Calculated properties

Formula & Space group & observed & Functional & Remark & Result \\
\hline
tetragonal zirconium silicon sulfide (ZrSiS) & #129 & - & DFT-r2SCAN & the same as without the splitting, since it is a metal in r²SCAN & highest vibrational frequency at Γ including longitudinal-transverse optical splitting 344 cm⁻¹ \\
sulvanite copper niobium selenide & - & smallest direct gap = 2.45 eV (powder, optical absorption) & B3LYP & - & calculated smallest direct gap 3.13 eV \\
β-HfB$_2$O$_5$ & - & - & PBE+D3 & - & V/N 8.6 Å^3/atom \\
shandite Co$_3$Sn$_2$S$_2$ & - & ordered moment = 0.3 μB (rhombohedral shandite, for Co, earlier transport measurements as cited) & vdW-DF3-opt2 & - & μ$_{spin}$(Co) 0.35 Bohr magnetons \\
BaTi5O11 & P21/c & - & DFT-r2SCAN & - & length of lattice vector a 7.545 angstrom; cell parameter along the b axis 14.091 angstrom; unit-cell edge length c 9.939 angstrom; ∠(a, c) 130.28 deg \\
B2 TiRu & Pm-3m & volume = 14.42 Å³/atom (diffraction) & vdW-DF2 & - & V/N 15.5 Å^3/atom \\
monoclinic Ga$_4$SnS$_7$ & #7 & volume = 22.91 Å³/atom (293 K, diffraction) & AM05 & - & V/N 23.4 Å^3/atom \\
D022 titanium trialuminide & - & - & DFT-r2SCAN & - & V/N 15.7 Å^3/atom \\